- Cs2SeS2 (space group #36): HSE06 calculated maximum gap around the Fermi energy 2.192 eV, calculated HOMO-LUMO gap 2.192 eV
- barium titanium vanadium oxide (BaTiV2O8) (space group #12), N replacing O (site 1 of 3), 1 out of 32: HISS calculated maximum gap around the Fermi energy 2.843 eV, calculated HOMO-LUMO gap 2.843 eV, total magnetic moment per cell 1 μ_B, largest on-site spin moment 0.690 μ_B
- GdInO3 (space group P63cm), Zr substituting for In, 1 in 6: HSE06 calculated maximum gap around the Fermi energy 3.245 eV, calculated HOMO-LUMO gap 0.000 eV
- KEuPdO3 (space group C2/m), Hf substituting for Eu, 1 in 6: PBE0-1/3 calculated maximum gap around the Fermi energy 2.544 eV, calculated HOMO-LUMO gap 0.682 eV, total magnetic moment per cell 31 μ_B, largest on-site spin moment 6.100 μ_B
- CsNa2P (space group Pmmn), Rb substituting for Cs, 1 in 8: HSE06 calculated maximum gap around the Fermi energy 0.903 eV, calculated HOMO-LUMO gap 0.903 eV
- cesium aluminum telluride (CsAlTe2) (space group #15): PBE0-1/3 calculated maximum gap around the Fermi energy 4.046 eV, calculated HOMO-LUMO gap 4.046 eV
- SeS2 (space group P1), Sb substituting for Se (site 1 of 2), 1 in 12: LDA (remark: doubtful) calculated maximum gap around the Fermi energy 0.386 eV
- yttrium aluminum oxide (YAlO3) (space group #167), Ti replacing Y, 1 out of 8: r2SCAN (remark: doubtful: the run may have ended in a false, metastable or unconverged electronic or spin state) calculated maximum gap around the Fermi energy 3.131 eV, calculated HOMO-LUMO gap 0.000 eV
- ordered Rb0.5K0.5CaSb (space group #99), Sr replacing Rb, 1 out of 4: HSE06 calculated maximum gap around the Fermi energy 1.238 eV, calculated HOMO-LUMO gap 0.099 eV, total magnetic moment per cell 0.999 μ_B, largest on-site spin moment 0.034 μ_B
- lanthanum scandium oxide (LaScO3) (space group #187), neutral antisite Sc on the La sublattice, 45-atom supercell: HSE06 calculated maximum gap around the Fermi energy 2.917 eV, calculated HOMO-LUMO gap 2.917 eV [expt.: undoped LaScO3 (Pnma): band gap 6.0 eV (onset of optical conductivity)]
- ordered In0.25Ga0.75Se, freestanding sheet: HISS calculated maximum gap around the Fermi energy 2.949 eV, calculated HOMO-LUMO gap 2.949 eV
- La3Au3Sb4 (space group I-43d), Hg substituting for Au, 1 in 12: HSE06 calculated maximum gap around the Fermi energy 0.761 eV, calculated HOMO-LUMO gap 0.000 eV [expt.: undoped La3Au3Sb4 (I-43d): band gap 0.15 eV (polycrystal, optical reflectivity)]